{"compound": "UNi4Pt", "space_group": "F-43m, cubic", "method": "DFT-r2SCAN", "formation energy [eV/atom]": -0.4}
{"compound": "Ce2InO2", "space_group": "I4/mmm", "method": "DFT-r2SCAN", "formation energy [eV/atom]": -2.6}
{"compound": "Ti2WO6", "space_group": "P21/c, monoclinic", "method": "DFT-r2SCAN", "formation energy [eV/atom]": -2.9}
{"compound": "ZrFe2Si2", "space_group": "Pbcm", "system": "no spin", "method": "DFT-r2SCAN", "formation energy [eV/atom]": -0.4}
{"compound": "Co2CuGe2", "space_group": "Pnma, orthorhombic", "method": "DFT-r2SCAN", "formation energy [eV/atom]": 0.0}
{"compound": "BaAg7Cl12", "space_group": "Im-3", "method": "r²SCAN+rVV10", "formation energy [eV/atom]": -1.0}
{"compound": "LiNiCu2", "space_group": "Cmmm, orthorhombic", "method": "DFT-r2SCAN", "formation energy [eV/atom]": 0.0}
{"compound": "Zn32Ta15AsO72", "space_group": "P3, trigonal", "method": "DFT-r2SCAN", "formation energy [eV/atom]": -2.2}
{"compound": "Ti3AuO", "space_group": "Pm-3m, cubic", "method": "DFT-PBEsol", "formation energy [eV/atom]": -1.4}
{"compound": "Pd2Ga", "space_group": "Pnma, orthorhombic", "experiment": "formation enthalpy = -193 kJ/mol (give or take 0.021, by high-temperature direct synthesis calorimetry)", "method": "DFT-r2SCAN", "formation energy [eV/atom]": -0.6}
{"compound": "Be15CoS16", "space_group": "I-43m, cubic", "method": "DFT-r2SCAN", "formation energy [eV/atom]": -1.2}
{"compound": "Zr3N", "space_group": "Immm, orthorhombic", "system": "ISPIN = 1", "method": "DFT-r2SCAN", "formation energy [eV/atom]": -1.0}